Simulation summary

| formula | symmetry | case | theory | result | experimental value |
|---|---|---|---|---|---|
| AlCuSi₂As₄ | I4̄, #82 | temperature: 300 | HSE06 | lattice thermal conductivity along c at 300 K by the Boltzmann equation in HSE06 26.92 W/(m K) | - |
| Cu₂Pb₂Tl₂GeSiO₈ | P2₁, #4 | temperature: 300 | HSE06 | lattice thermal conductivity along c at 300 K by the Boltzmann equation in HSE06 0.28 W/(m K) | - |
| CdGa2GeAs4 | I-42m | temperature: 300 | HSE06 | lattice thermal conductivity along c at 300 K by the Boltzmann equation in HSE06 13.41 W/(m K) | - |
| Al₂Mg₂S₅ | P3̄m1, #164 | temperature: 300 | HSE06+D3 | lattice thermal conductivity along c at 300 K by the Boltzmann equation in HSE06 2.18 W/(m K) | - |
| AgB₃O₅ | Pna2₁, #33 | temperature: 300 | HSE06 | lattice thermal conductivity along c at 300 K by the Boltzmann equation in HSE06 1.14 W/(m K) | - |
| CuTlO | P2₁/c, #14 | temperature: 300 | HSE06 | lattice thermal conductivity along c at 300 K by the Boltzmann equation in HSE06 0.27 W/(m K) | - |
| AlSbO₄ (aluminium antimonate) | I4₁md, #109 | temperature: 300 | HSE06 | lattice thermal conductivity along c at 300 K by the Boltzmann equation in HSE06 31.00 W/(m K) | - |
| Ga₃BaLiN₄ | P2/m, #10 | temperature: 300 | HSE06 | lattice thermal conductivity along c at 300 K by the Boltzmann equation in HSE06 2.65 W/(m K) | - |
| rhombohedral LaAlO3 | R-3c | temperature: 300, grain: 20 | HSE06 | lattice thermal conductivity along c at 300 K by the Boltzmann equation in HSE06 10.56 W/(m K) | thermal conductivity = 0.32 W/(cm K) (single crystal, substrate at superconducting YBCO bolometer operating temperature) |
| Nb₃YO₆ | P6̄2m, #189 | temperature: 300 | HSE06 | lattice thermal conductivity along c at 300 K by the Boltzmann equation in HSE06 16.66 W/(m K) | - |
| LaZnPO | R-3m | temperature: 300 | HSE06 | lattice thermal conductivity along c at 300 K by the Boltzmann equation in HSE06 5.85 W/(m K) | - |
| rutile tin(IV) oxide | - | temperature: 300 | HSE06 | lattice thermal conductivity along c at 300 K by the Boltzmann equation in HSE06 61.29 W/(m K) | thermal conductivity = 51.4 W/(m K) (tetragonal, single crystal, along c, 298 K, laser flash) |
| Bi5V3O15 | P1 | temperature: 300 | HSE06 | lattice thermal conductivity along c at 300 K by the Boltzmann equation in HSE06 0.90 W/(m K) | - |
| Cu₂PbO₂ | C2/c, #15 | temperature: 300 | HSE06 | lattice thermal conductivity along c at 300 K by the Boltzmann equation in HSE06 3.00 W/(m K) | - |
| wurtzite BeTe | P63mc | temperature: 300 | HSE06 | lattice thermal conductivity along c at 300 K by the Boltzmann equation in HSE06 65.16 W/(m K) | - |
| GeSi | R-3m | temperature: 300 | HSE06 | lattice thermal conductivity along c at 300 K by the Boltzmann equation in HSE06 83.68 W/(m K); rise in the lattice thermal conductivity in HSE06 at 300 K with one isotope of each element 17.8 % | - |
| HfB2O5 | P21/c | temperature: 300 | HSE06 | lattice thermal conductivity along c at 300 K by the Boltzmann equation in HSE06 13.57 W/(m K) | - |
| PtSiS | P2₁3, #198 | temperature: 300 | HSE06 | lattice thermal conductivity along c at 300 K by the Boltzmann equation in HSE06 47.23 W/(m K) | - |
| Sn2As5 | C2/m | temperature: 300 | HSE06 | lattice thermal conductivity along c at 300 K by the Boltzmann equation in HSE06 1.65 W/(m K) | - |
| WAlO₄ | C2/m, #12 | temperature: 300 | HSE06 | lattice thermal conductivity along c at 300 K by the Boltzmann equation in HSE06 26.54 W/(m K) | - |
| Pd₂MgBaO₆ | P3̄1m, #162 | temperature: 300 | HSE06 | lattice thermal conductivity along c at 300 K by the Boltzmann equation in HSE06 2.46 W/(m K) | - |
| KCuO₂ (potassium cuprate(III)) | Cmcm, #63 | temperature: 300 | HSE06 | lattice thermal conductivity along c at 300 K by the Boltzmann equation in HSE06 14.77 W/(m K) | - |
| Nb₂Be₂O₇ | P1̄, #2 | temperature: 300 | HSE06 | lattice thermal conductivity along c at 300 K by the Boltzmann equation in HSE06 9.62 W/(m K) | - |
| CoBe₂CuO₄ | P3̄m1, #164 | temperature: 300 | HSE06 | lattice thermal conductivity along c at 300 K by the Boltzmann equation in HSE06 62.68 W/(m K) | - |
| BaNiO₃ (barium nickel trioxide) | Pnma, #62 | temperature: 300 | HSE06 | lattice thermal conductivity along c at 300 K by the Boltzmann equation in HSE06 3.02 W/(m K) | - |
| GaGe8As | R3m | temperature: 300 | HSE06 | lattice thermal conductivity along c at 300 K by the Boltzmann equation in HSE06 37.08 W/(m K) | - |
| Te₃O₈ | C2, #5 | temperature: 300 | HSE06 | lattice thermal conductivity along c at 300 K by the Boltzmann equation in HSE06 10.07 W/(m K) | - |
| TaGaBa₂O₆ | Fm3̄m, #225 | temperature: 300 | HSE06 | lattice thermal conductivity along c at 300 K by the Boltzmann equation in HSE06 7.55 W/(m K) | - |
| Ba2WO5 | Pnma | temperature: 300 | HSE06 | lattice thermal conductivity along c at 300 K by the Boltzmann equation in HSE06 0.90 W/(m K) | - |
| CaPtO3 | Cmcm | temperature: 300 | HSE06 | lattice thermal conductivity along c at 300 K by the Boltzmann equation in HSE06 22.06 W/(m K) | - |
| ZrSnO4 | Cmmm | temperature: 300 | HSE06 | lattice thermal conductivity along c at 300 K by the Boltzmann equation in HSE06 40.74 W/(m K) | - |
| CaMg2Bi2 | P-3m1 | temperature: 300 | HSE06 | lattice thermal conductivity along c at 300 K by the Boltzmann equation in HSE06 4.62 W/(m K) | thermal conductivity = 2.9 W/(m K) (polycrystal, 302 K, less the electrons' part) |